Computed values

According to LDA, L10 NiPt (P4/mmm) has a density of states within about 0.2 eV of the Fermi level of 1.726 states/eV per atom, a spin polarisation near the Fermi level of -44.80 % and a largest spin moment on one atom of 0.639 μB. As measured, Ni0.5Pt0.5 (alloy, Fm-3m) has an ordered moment of 0.28 μB (for Ni, magnetic diffuse neutron scattering).

At the PBEsol level, trigonal Co$_2$NiSi$_6$ (11-20) (P-3m1, trigonal) (film 7.5 angstroms in thickness) shows a density of states within about 0.2 eV of the Fermi level of 0.527 states/eV per atom.